First-principles data

tetragonal Ti3VIn2 (space group P4/mmm), at 10 GPa / DFT (LDA) / electronic density of states near the Fermi level (within about 0.2 eV): 0.655 states/eV per atom
tetragonal PoAlGaSe4 (space group I-4) / r²SCAN+D4 / electron effective mass m*: 0.30 m_0
rhombohedral RbReCl6 (space group R-3), biaxial ε∥ = -0.5%, (10-10) plane / DFT-PBEsol / min. optical phonon freq. at Γ (imag. as negative): 40.54 cm^-1
NbRuMo2 (space group Imm2) / WC / electronic density of states near the Fermi level (within about 0.2 eV): 0.980 states/eV per atom / average Fermi velocity: 3.804 10⁵ m/s
tetragonal Ta2NbC2Si (space group I4mm) / rev-vdW-DF2 / electronic density of states near the Fermi level (within about 0.2 eV): 0.249 states/eV per atom
cubic In2MnHgF6 (space group Fm-3m) / DFT-HSE06 / calculated band gap: 1.72 eV
orthorhombic SnCGeSi5 (space group Pmm2), strained +4.5% in shear between [001] and [010] / DFT-r2SCAN / min. optical phonon freq. at Γ (imag. as negative): 76.59 cm^-1
trigonal Ni2Ga2Sn (space group P-3m1), biaxial ε∥ = -3%, (0001) plane / HSE03 / calculated band gap: 0.00 eV
rhombohedral AgAl4 (space group R-3m), under uniaxial strain of -2% in the [11-20] direction / PET-OMAD-S (machine-learned potential) / energy relative to the unstrained structure: 2.073 meV/atom / uniaxial stress (tension positive): -2.112 GPa
rhombohedral MgPdO3 (space group R-3) / DFT-HSE06 / electron effective mass m*: 1.67 m_0
tetragonal Cd4SbAsI2 (space group I-4) / PET-OMat-S (machine-learned potential) / min. optical phonon freq. at Γ (imag. as negative): 22.86 cm^-1
monoclinic Ac3H3I2ClBr3 (space group Cm) / HISS+SOC / calculated band gap: 5.13 eV
tetragonal AuAg5 (space group P4/mmm) / DFT-r2SCAN / heat of formation: -0.03 eV atom⁻¹
hexagonal strontium oxide (space group P63/mmc), wurtzite starting geometry / rigid-ion Morse (force field) / volume: 21.0 A^3/atom; vs lab value: SrO (Fm-3m): volume 14.99 Å³/atom (diffraction)
orthorhombic NbRu7 (space group Fmm2) / DFT-r2SCAN / electronic density of states near the Fermi level (within about 0.2 eV): 0.838 states/eV per atom
trigonal NaInSnF6 (space group P312) / DFT-HSE06 / calculated band gap: 4.43 eV